As measured, Al4C3 (R-3m) has a bulk modulus of 233 GPa. rhombohedral Al₄C₃ (space group R3̄m) was studied in PBEsol, where its K0 equals 166 GPa.
tetragonal B₃N₂P (space group I4̄m2) was studied in MACE-MPA-0+D3(BJ) (machine-learned potential) (remark: doubtful: it relaxed to a cell whose proportions differ from the given one's by over 8%), where its K0 equals 236 GPa.
ScAl2N3 (space group P3m1) (+3% uniaxial strain along [0001]) was studied in PBEsol, where its K0 equals 162 GPa.
As measured, CdTe (Fm-3m) has a bulk modulus of 68.7 GPa (6-coordinate, high-pressure phase). rock-salt CdTe (space group Fm-3m) was studied in LDA, where its K0 equals 61 GPa.
In the lab, LaRu2P2 (I4/mmm) shows a bulk modulus of 105 GPa (ThCr2Si2-type tetragonal (uncollapsed), single crystal, high-pressure single-crystal x-ray diffraction). Within PET-OMAD-S (machine-learned potential), tetragonal LaRu₂P₂ (space group I4/mmm) is found to have a K0 of 110 GPa.
AgMo3 (space group P4/mmm) was studied in PBE, where its K0 equals 179 GPa.
As measured, BPO4 (I-4) has a bulk modulus of 56 GPa (powder, high-pressure X-ray diffraction). Within PBEsol, cristobalite-like BPO₄ is found to have a K0 of 57 GPa.
Within PBEsol, tetragonal SrCd₄ (space group I4/mmm) is found to have a K0 of 45 GPa.
Within PBEsol, AlB2-type YB₂ is found to have a K0 of 173 GPa.
Within PET-OMAD-S (machine-learned potential), cubic Rb₃KF₄ (space group Pm3̄m) is found to have a K0 of 30 GPa.
Within PBEsol, SnSi3 (space group P-4m2) is found to have a K0 of 76 GPa.
Within PBEsol, tetragonal CsRbF₂ (space group P4/mmm) is found to have a K0 of 27 GPa.